Simulation summary

With HSE06@PBE, we obtain for InGaN2 [P3m1] (-2% biaxial strain in the (0001) plane) a calculated smallest direct gap of 1.368 eV. Experiment gives In0.5Ga0.5N (alloy, wurtzite, P63mc) a band gap of 1.75 eV (film, 295 K, optical absorption).

Calculations on KZnAs [P6$_{3}$/mmc, #194] with PBEsol yield a calculated smallest direct gap of 0.389 eV.

With PBE0@PBE, we obtain for NaNCO [R3m, #160] ((0001) plane strained biaxially by +1.5%) a calculated smallest direct gap of 6.865 eV.

Calculations on InGaAl2N4 [I-42m] with HSE06@PBE yield a calculated smallest direct gap of 3.119 eV.

With PBE+D3(BJ), we obtain for MgO [Fm-3m] (+3.38% shear strain between [001] and [110]) a calculated smallest direct gap of 4.282 eV. In experiments on unstrained MgO (rock-salt, Fm-3m), the band gap is 7.8 eV (approximate).

Calculations on α-germanium monotelluride [R3m, #160] with PBE0@PBE yield a calculated smallest direct gap of 1.555 eV.

Calculations on Sc$_{2}$GaN$_{3}$ [P$\bar{3}$m1, #164] with HSE06 yield a calculated smallest direct gap of 3.223 eV.

With HSEsol, we obtain for wurtzite mercuric sulfide (at the lattice parameters of CdS) a calculated smallest direct gap of 0.457 eV. Experiment gives unstrained HgS (P3221) a band gap of 2.0 eV.

With PBE+rVV10L, we obtain for InAl2N3 [P3m1] a calculated smallest direct gap of 1.156 eV.

With HSE06@PBE, we obtain for zinc-blende InP [F-43m] (+1.5% biaxial strain in the (111) plane) a calculated smallest direct gap of 1.080 eV. Measurements on unstrained InP (zinc blende, F-43m) find a band gap of 1.34 eV (300 K).

Calculations on K$_{4}$CdP$_{2}$ [R$\bar{3}$m, #166] with LDA yield a calculated smallest direct gap of 0.800 eV.

With HSE06, we obtain for cubic rubidium selenide (P = 1 GPa) a calculated smallest direct gap of 3.330 eV.